First-principles data

Formula & Space group & Method & Bulk modulus [GPa] & experiment \\
\hline
Fe$_{47}$NiGe$_{16}$ & I4/mmm, tetragonal & DFT (r2SCAN) & 165 & - \\
AgCd$_{2}$AlS$_{4}$ & Pmn2$_{1}$, orthorhombic & r2SCAN+rVV10 & 67 & - \\
Ta3Ga2 & P4/mbm & r2SCAN+rVV10 & 206 & - \\
SbTe$_{2}$F$_{6}$ & P$\bar{1}$, triclinic & r2SCAN+rVV10 & 20 & - \\
YGe$_{3}$ & Cmcm, orthorhombic & r2SCAN+rVV10 & 83 & - \\
SrEu$_{7}$Er$_{8}$Te$_{16}$ & R$\bar{3}$m, rhombohedral & r2SCAN+rVV10 & 55 & - \\
TiMo & Cmmm & DFT (r2SCAN) & 184 & - \\
Ti$_{6}$ZnSn & P$\bar{6}$m2, hexagonal & DFT (PBEsol) & 123 & - \\
ZrReP & Pnma & DFT (r2SCAN) & 229 & - \\
Mn$_{3}$FeCo$_{4}$ & P4/mmm, tetragonal & r2SCAN+rVV10 & 213 & - \\
Nb$_{4}$Au & Fmmm, orthorhombic & DFT (r2SCAN) & 177 & - \\
Hg$_{3}$TeSe$_{2}$ & Imm2, orthorhombic & DFT (r2SCAN) & 46 & - \\
zinc-blende SnGe & - & DFT (r2SCAN) & 54 & - \\
ScFeGa$_{3}$ & Pm$\bar{3}$m, cubic & DFT (r2SCAN) & 95 & - \\
YAG (Y$_{3}$Al$_{5}$O$_{12}$) & Ia$\bar{3}$d, cubic & DFT (PBEsol) & 180 & bulk modulus 185 GPa (single crystal, 295 K, from measured single-crystal elastic constants) \\
Mn$_{2}$Co$_{5}$SiB$_{2}$ & P4/mbm, tetragonal & DFT (r2SCAN) & 235 & - \\